DFT results

## trigonal Co4Nb2O9 (space group #165)
r2SCAN+rVV10 results
length of lattice vector a: 5.123 Å
c: 14.053 Å
measured: a = 5.174, c = 14.146 Å (297 K, diffraction)

## tetragonal TlS (space group #140)
DFT-r2SCAN results
length of lattice vector a: 7.876 Å
c: 6.900 Å
measured: a = 7.787, c = 6.807 Å (synthetic)

## hexagonal Sc5Ga3 (space group #193)
r2SCAN+D3 results
length of lattice vector a: 8.036 Å
c: 5.891 Å
measured: a = 8.067, c = 6.036 Å (Si3Mn5 type)

## α-BiB3O6
vdW-DF2 results
length of lattice vector a: 7.080 Å
b: 5.370 Å
c: 6.704 Å
crystallographic angle β: 106.00 degrees
measured: a = 7.116, b = 4.993, c = 6.508 Å (monoclinic, crystal structure from earlier work, on the paper's own axes)

## Nd2Te3 (space group Pnma)
vdW-DF-cx results
length of lattice vector a: 12.245 Å
b: 4.378 Å
c: 11.799 Å
measured: a = 12.186, b = 4.387, c = 11.869 Å (153 K, diffraction, on the paper's own axes)

## B20 MnSi (space group #198)
HSEsol results
length of lattice vector a: 4.650 Å
measured: a = 4.557 Å (cubic)

## orthorhombic SiP
rVV10 results
length of lattice vector a: 3.559 Å
b: 20.797 Å
c: 13.665 Å
measured: a = 3.526, b = 20.563, c = 13.666 Å (single crystal, 293 K, single-crystal X-ray diffraction, on the paper's own axes)

## orthorhombic LaInO3 (space group #62)
DFT-PBE results
length of lattice vector a: 6.007 Å
b: 8.346 Å
c: 5.771 Å
measured: a = 5.938, b = 8.214, c = 5.723 Å (295 K, X-ray diffraction, on the paper's own axes)